Simulation summary

Compound	Space group	Case	experiment	Method	Remark	Result
MnPt₆Zn₅	Cmmm	(0 1 0)-oriented surface, d_slab = 18.1 Å	-	GGA-PBEsol	not the ground state	workfunction 4.81 eV
chalcopyrite MgSiP2	I-42d	Nb substituting for Mg, 1 in 10	-	AK13	-	total spin magnetic moment of the cell 0.995 μB; highest spin moment of any atom 0.733 μB
ordered GaP₀.₅As₀.₅	Pm	-	GaP0.5As0.5 (alloy, F-43m): band gap 2.0 eV (300 K)	r2SCANh	-	calculated largest gap near EF 1.993 eV; calculated E_LUMO − E_HOMO 1.993 eV
CdHg₆Te₇	Cm	As substitutional on Te (AsTe) (site 6 of 7), substituted fraction x = 1/21	-	r²SCAN	-	substitutional energy 0.97 eV
In5SnSb3Te	P1	Ge substituting for In (site 5 of 5), 1 in 15	-	r²SCAN	-	length of lattice vector a 6.585 angstrom; unit-cell parameter b 8.048 angstrom; unit cell dimension c 8.049 angstrom; mean dopant-site bond length (CN = 4) 2.780 angstrom; relative change in mean atomic volume -0.445 %
CsHg₂GaTe₄	I222	(0 0 1)-oriented surface, d_slab = 9.4 Å	-	HSEsol	-	ionization energy 5.83 eV
PtBr₂I₂	C2/m	S substitutional on Br (SBr), substituted fraction x = 1/10	-	r2SCAN+rVV10	-	total spin magnetic moment of the cell 1 μB; highest spin moment of any atom 0.612 μB
Hf₃Pd₂NiGaAl₂	Amm2	(0 1 0)-oriented surface, d_slab = 6.1 Å	-	HSE	doubtful: it includes the strain energy of another functional's geometry	surface energy σ 2.15 J m-2
Mg₂BeCdS₄	R3m	In substitutional on Cd (InCd) (site 1 of 2), substituted fraction x = 1/6	-	GGA-PBEsol	doubtful: the moment doesn't fit the electron count, so bands are partly filled on this k-mesh	total spin magnetic moment of the cell 0.778 μB; highest spin moment of any atom 0.168 μB
RhBr₃	C2/m	sheet, 2L	-	HSE06+D3	-	energy of cleavage 0.18 J m-2
Bi2Te3-type In₂Te₃	-	Se substitutional on In (SeIn), substituted fraction x = 1/14	-	BEEF-vdW	-	near-Fermi-level density of states (DOS, window half-width ≈ 0.4 eV) 0.314 states/eV per atom
Pt3Cu7	C2/m	(010) surface, 3.7 Å film	-	HSE	doubtful: it includes the strain energy of another functional's geometry	surface energy σ 1.59 J m-2